We ran PET-OMAD-S+D3(BJ) (machine-learned potential) on InGa3TeSe3 [P3m1] (-2.4% biaxial strain in the (0001) plane) and found that its volume is 24 Å³ per atom.
We ran LDA on ScYAlN3 [P3m1] and found that its volume is 11 Å³ per atom.
We ran GGA-PBEsol on Hf2Nb2VC5 [R3m] (at 4.5 GPa) and found that its volume is 11 Å³ per atom.
We ran PET-OMAD-S (machine-learned potential) on Hf2ZrTiN4 [P2/m] and found that its volume is 11 Å³ per atom.
We ran GFN1-xTB (tight binding) on NbMo3S7Se [P3m1] (-1% biaxial strain in the (0001) plane) (remark: doubtful: it relaxed to a cell whose proportions differ from the given one's by over 8%) and found that its volume is 17 Å³ per atom.
When TiPt2NiSi4 [Pm] (+0.75% uniaxial strain along [010]) is calculated with GGA-PBE, the volume is 15 Å³ per atom.
We ran PET-OMat-S (machine-learned potential) on GaN (gallium(III) nitride) and found that its volume is 12 Å³ per atom. In the lab, GaN (P63mc) shows a volume of 11.52 Å³/atom (diffraction).
When TaWS2Se2 [P-6m2] is calculated with PBE+D3(BJ), the volume is 19 Å³ per atom.
We ran GFN1-xTB (tight binding) on WZrS4 [P-3m1] (remark: doubtful: it relaxed to a cell whose proportions differ from the given one's by over 8%) and found that its volume is 19 Å³ per atom.
We ran GGA-PBEsol on LiTiV2O6 [Cm] (-2.4% biaxial strain in the (100) plane) and found that its volume is 10 Å³ per atom.
We ran GGA-PBEsol on InP (indium(III) phosphide) (+1% biaxial strain in the (001) plane) and found that its volume is 25 Å³ per atom. In experiments on unstrained InP (F-43m), the volume is 25.41 Å³/atom (diffraction).
We ran GGA-PBEsol on MgZn4S4Se [R3m] (+1.2% biaxial strain in the (0001) plane) and found that its volume is 21 Å³ per atom.
When MnFeSe2 [P-3m1] is calculated with GGA-PBE, the volume is 17 Å³ per atom.
We ran GGA-PBEsol on FeGaO3 (gallium ferrite) [R32] and found that its volume is 10 Å³ per atom.
We ran r²SCAN on HfSiO4 (hafnium orthosilicate) [P-6m2] and found that its volume is 23 Å³ per atom. In the lab, HfSiO4 (I41/amd) shows a volume of 10.73 Å³/atom (diffraction).
We ran GGA-PBEsol on Li2Sn2O5 [Ccc2] (+0.5% uniaxial strain along [010]) and found that its volume is 15 Å³ per atom.
We ran PBE+D3(BJ) on TaMo3S8 [P-6m2] (+1.5% uniaxial strain along [0001]) and found that its volume is 18 Å³ per atom.
We ran optB86b-vdW on TiNbN2 [P4/mmm] and found that its volume is 10 Å³ per atom.
When cubic perovskite barium germanate [Pm-3m] (started as Pm-3m) is calculated with r²SCAN, the volume is 12 Å³ per atom.
We ran LDA on MgO (magnesia) [P4/mmm] and found that its volume is 15 Å³ per atom. As measured, MgO (Fm-3m) has a volume of 9.34 Å³/atom (300 K, diffraction).
We ran RPBE on CoAl2 [Fddd] and found that its volume is 14 Å³ per atom.
When WC-type tantalum arsenide is calculated with PET-OMAD-S (machine-learned potential), the volume is 17 Å³ per atom.
When GeSiP2Cl2 [Pmm2] is calculated with PBE+D3(BJ), the volume is 24 Å³ per atom.
We ran optB88-vdW on L12 Au3Ag and found that its volume is 18 Å³ per atom.
We ran GGA-PBEsol on CoAgSi2 [Pmn21] (at 6 GPa) and found that its volume is 13 Å³ per atom.
We ran GFN1-xTB (tight binding) on Cu7Ni [Fm-3m] (-0.8% biaxial strain in the (001) plane) and found that its volume is 14 Å³ per atom.
When Sr2TiSnO6 [Fm-3m] (-1.6% uniaxial strain along [110]) is calculated with PET-OMat-S (machine-learned potential), the volume is 13 Å³ per atom.
When MgY2Se4 spinel is calculated with AM05, the volume is 28 Å³ per atom.
When LiLaCdP2 [Pmmm] is calculated with GGA-PBEsol, the volume is 19 Å³ per atom.
We ran GGA-PBE on GaSbO4 [P3121] and found that its volume is 16 Å³ per atom.
When defect chalcopyrite mercury gallium selenide (+1.5% uniaxial strain along [001]) is calculated with CHGNet 0.3.0+D3(BJ) (machine-learned potential), the volume is 25 Å³ per atom.
When ZrTaCN [P3m1] (-0.5% biaxial strain in the (0001) plane) is calculated with PET-OMAD-S (machine-learned potential), the volume is 11 Å³ per atom.